MAX-phase Ti2GaC, +2.4% uniaxial strain along [0001], other dimensions held / r2SCAN meta-GGA / calculated electronic band gap 0.00 eV
Cu3AsS3Se [Cm, No. 8], -1.5% biaxial strain in the (010) plane / r2SCAN meta-GGA / maximum first-shell bond length around sulfur 2.297 Å / strain perpendicular to the (010) plane 1.312 %
SiGe [P-6m2], +1.5% biaxial strain in the (10-10) plane / TASK / effective mass of electrons 0.33 m_e
Ba2HfO4 [I4/mmm, No. 139] / DFT (PBEsol) / V/N 16.3 Å3/atom
C4H12Br4FeAs [F-43m] / HSEsol / net magnetization 0.23 μB per atom
C10H10At2N2Pd [C2/m] / HSE06 hybrid DFT / calculated E_g^dir 2.363 eV
Ti2ZnRh5 [I4/mmm, No. 139] / BEEF-vdW / calculated electronic band gap 0.00 eV
MgMnO2 [P2_1/m, No. 11], +1.5% shear strain between [100] and [010] / mBJ / maximum site-projected spin moment 4.467 Bohr magnetons
ScPt2Pb [Cmcm, No. 63] / DFT (PBEsol) / calculated electronic band gap 0.00 eV
Cr2Ni2AgAu3 [Fmmm] / DFT (PBEsol) / longitudinal sound velocity v_l (polycrystalline) 4.275 km/s / isotropic aggregate V_S 2.063 km/s / Debye temperature Θ_D from the average sound velocity 283.0 K
YAlCO [R-3m, No. 166], -2.4% uniaxial strain along [11-20], other dimensions held / vdW-DF-C09 / hole effective mass (harmonic mean over directions) 0.428 m_e
CsLi2I3 [P-4m2, No. 115] / r2SCAN meta-GGA / V/N 38.2 Å3/atom
Al4NP2As [Pmm2, No. 25] / AM05 (remark: doubtful) / hole effective mass (harmonic mean over directions) 0.374 m_e
ScCu7O12 [Im-3, No. 204], -1.5% biaxial strain in the (110) plane / DFT (PBEsol) / V/N 9.2 Å3/atom
La2Co2ZnCd [P-3m1, No. 164], on the lattice of La2Pd2ZnCd / r2SCAN+rVV10 / net magnetization 0.33 μB per atom
AlInSe3 [R3m, No. 160] / r2SCAN+D3(BJ) / V/N 24.8 Å3/atom
MgBePb4S6 [Cm, No. 8] / PET-MAD-S 1.6 (machine-learned potential) (remark: without LO-TO splitting) / highest-frequency Γ mode without LO–TO splitting 521 cm^-1
C20H16Br2 [P-1, No. 2], at 3 GPa / r2SCAN+D3(BJ)+SOC (remark: doubtful) / hole effective mass (harmonic mean over directions) 2.425 m_e
Ta4Re [I4/m] / PET-OMat-S (machine-learned potential) (remark: without LO-TO splitting) / highest-frequency Γ mode without LO–TO splitting 176 cm^-1
FeCo2Ga3 [P4/mmm, No. 123], +3% biaxial strain in the (001) plane, other dimensions held / MVS (remark: doubtful: the cells may be in different spin or electronic states, so their differences needn't come from the stated change) / net magnetization 0.54 μB per atom
Mn2SnAl [P4/mmm] / r2SCAN meta-GGA (remark: doubtful: it relaxed to a cell whose proportions differ from the given one's by over 8%) / V/N 16.2 Å3/atom
CsHg [Pm-3m, No. 221] / r2SCAN+rVV10+SOC / enthalpy of formation -0.22 eV atom⁻¹
Mg2WMoN4 [P-6m2, No. 187] / SevenNet-0 (machine-learned potential) / min. optical phonon freq. at Γ (imag. as negative) 56.46 cm^-1
Ba2RuZnO6 [I4/mmm, No. 139], on the lattice of Sr2RuZnO6 / PBEsol+SOC / net magnetization 0.19 μB per atom
CrPt4 [P-1] / r2SCAN meta-GGA / net magnetization 0.00 μB per atom
C13H9BrN2O2S [P21/c] / rVV10 / V/N 10.7 Å3/atom [measured: volume 11.37 Å³/atom (294 K, diffraction)]
ZrMoWO8 [Cm] / G0W0+BSE / exciton binding energy (lowest direct state) 0.887 eV / lowest bright exciton energy 3.849 eV / RI at 589 nm (incl. excitons) 2.107
SrPdO3 [P6_3/mmc, No. 194] / BEEF-vdW / effective mass of electrons 1.10 m_e
BeCdSe2 [I-42d, No. 122] / SOGGA / hole effective mass (harmonic mean over directions) 0.347 m_e / G_Hill 28.59 GPa / modulus of elasticity (Hill average) 74.89 GPa / elastic stiffness coefficient c11 96.82 GPa / elastic stiffness coefficient c12 54.73 GPa
4H-gallium selenide, +4.5% shear strain between [1-100] and [11-20] / GLLB-SC (remark: doubtful) / effective mass of electrons 0.35 m_e [measured: unstrained GaSe (hexagonal, P63/mmc): electron mass 1.6 m_e (along c)]
Fe6IrSi [R-3m, No. 166], on the lattice of Fe6IrGa / HSE06 hybrid DFT / calculated electronic band gap 0.00 eV
Ti5Pd2 [I4/mmm, No. 139] / r2SCAN meta-GGA / density of states N(E) averaged over approximately E_F ± 0.2 eV 1.142 states/eV per atom